When NaAlSSe in R3m is calculated with revPBE+D3(BJ) (remark: without LO-TO splitting), the highest phonon wavenumber at q = 0 (without LO–TO splitting) is 599 cm^-1.
When Sn2NF in Pmn21 is calculated with rev-vdW-DF2, the longest center-to-vertex distance in the F coordination polyhedron is 2.309 angstrom.
When germanium(II) sulfide (GeS) in Fm-3m is calculated with r²SCAN+rVV10, the enthalpy of formation is -0.24 eV/atom. Measurements on GeS (Pnma) find a formation enthalpy of -69 kJ/mol, or -0.358 eV/atom (298 K).
We ran HSE06@PBE on zinc-blende AlP in F-43m (+3% biaxial strain in the (111) plane) and found that its calculated direct band gap is 3.417 eV. In the lab, unstrained AlP (zincblende, F-43m) shows a smallest direct gap of 3.62 eV (300 K, excitonic gap, photoluminescence).
When La3ScGe3 in P-6m2 is calculated with DFT-LDA, the calculated E_gap is 0.00 eV.
When WMoN2 in P3m1 is calculated with DFT (PBEsol), the density of electronic states g(E) within roughly 0.2 eV on either side of the Fermi level is 0.656 states/eV per atom and the average Fermi velocity is 3.144 10⁵ m/s.
When Zr2TaMoC4 in C2/m is calculated with RPBE (remark: doubtful: it includes the strain energy of another functional's geometry), the enthalpy of formation is -0.67 eV/atom.
We ran GFN1-xTB (tight binding) on Ge11C in P3m1 and found that its wavenumber of the lowest-lying optical phonon at the Brillouin zone centre (negative if imaginary) is 21.79 cm^-1.
When SrFeCO2 in P4/mmm (spin-unpolarized) is calculated with DFT (PBE), the density of electronic states g(E) within roughly 0.4 eV on either side of the Fermi level is 0.848 states/eV per atom and the relative energy vs. the run started from ferromagnetic order is 345.1 meV per Fe atom.
When a sheet of SnPt2S2Te3Se (+2.4% uniaxial strain along a shortest lattice vector, other dimensions held) is calculated with r2SCAN meta-GGA, the m_e* is 3.66 mₑ.
We ran MACE-MPA-0 (machine-learned potential) on GaAl2Sb3 in I-4m2 (+1% uniaxial strain along [001], other dimensions held) and found that its E_strained − E_unstrained is 0.681 meV/atom and its uniaxial stress (tension positive) is 0.727 GPa.
We ran DFT (PBEsol) on CoAgCu2 in Pmm2 (uniaxial [001] strain of -1.6%) and found that its longest center-to-vertex distance in the Co coordination polyhedron is 2.628 angstrom.
We ran DFT (PBEsol) on orthorhombic LaTiO3 in Pnma and found that its longest center-to-vertex distance in the O coordination polyhedron is 2.004 angstrom.
When PtTe in R-3m is calculated with rev-vdW-DF2, the lattice parameter along the a axis is 3.986 angstrom, the c is 20.22 angstrom, the ρ_calc is 11.56 g cm⁻³, the mean nearest-neighbour (NN) spacing is 2.621 angstrom, the shortest bond length from Te to its first coordination sphere is 2.621 angstrom and the longest center-to-vertex distance in the Te coordination polyhedron is 2.621 angstrom. As measured, it has a = 3.963, c = 19.98 Å (diffraction).
We ran AM05 on In2Te3 in Cc (on the lattice of Ga2Te3) and found that its calculated direct band gap is 0.209 eV. Measurements on unstrained In2Te3 (F-43m) find a smallest direct gap of 1.14 eV (298 K).
When ordered Mg0.25Zn0.75O in Amm2 is calculated with PBE+D3(BJ), the calculated E_gap is 1.33 eV. Experimentally, Mg0.25Zn0.75O (alloy, wurtzite, P63mc) has a band gap of 3.8 eV (film, 300 K, optical absorption).